Mg$_{2}$Al$_{3}$InO$_{8}$ [Cm], on the lattice of Mg2Al3GaO8; hybrid DFT (HSE06); calculated lowest direct band-gap energy E$_{dir}$ 5.773 eV
CsBrF$_{2}$ [Pnnm], at 2 GPa; PBEsol+D3; calculated lowest direct band-gap energy E$_{dir}$ 3.178 eV
GaAl4P5 [R3m]; AM05; calculated lowest direct band-gap energy E$_{dir}$ 2.140 eV
Cd$_{5}$SSe$_{3}$Te [Imm2]; DFT (PBEsol); calculated lowest direct band-gap energy E$_{dir}$ 0.396 eV
BaS$_{3}$ [P-42$_{1}$m], +1.5% biaxial strain in the (001) plane; revPBE0; calculated lowest direct band-gap energy E$_{dir}$ 3.276 eV [expt.: BaS3 (P-421m): optical gap = 2.6 eV (give or take 0.1, at room temperature, from a Tauc plot of transmittance, on a polycrystalline film)]
CsSnH [Ama2], +0.75% shear strain between [010] and [100]; DFT (PBEsol); calculated lowest direct band-gap energy E$_{dir}$ 0.740 eV
Al$_{2}$SnSe [I-42d], on the lattice of Al2SnTe; hybrid DFT (HSE06); calculated lowest direct band-gap energy E$_{dir}$ 0.872 eV
Mg$_{5}$ZnO$_{6}$ [R32], +1% biaxial strain in the (0001) plane; LDA (VWN); calculated lowest direct band-gap energy E$_{dir}$ 2.705 eV
alpha-ZrNCl [Pmmn]; r²SCAN50; calculated lowest direct band-gap energy E$_{dir}$ 5.771 eV [expt.: ZrNCl (R-3m): smallest direct gap = 3.4 eV (at an unstated temperature, by optical absorption)]
CsBaSbBr6 [P312]; SCAN; calculated lowest direct band-gap energy E$_{dir}$ 3.405 eV
ZrS2 [P63mc], +3.6% uniaxial strain along [0001]; HSE06+D3; calculated lowest direct band-gap energy E$_{dir}$ 2.584 eV; strain energy E$_{s}$ 1.299 meV per atom; uniaxial normal stress (compression negative) 0.578 GPa
Hf$_{2}$TiS$_{5}$Se [Cm], +1.5% uniaxial strain along [100]; HSE06+D3(BJ); calculated lowest direct band-gap energy E$_{dir}$ 1.111 eV; strain energy E$_{s}$ 0.620 meV per atom; uniaxial normal stress (compression negative) 0.612 GPa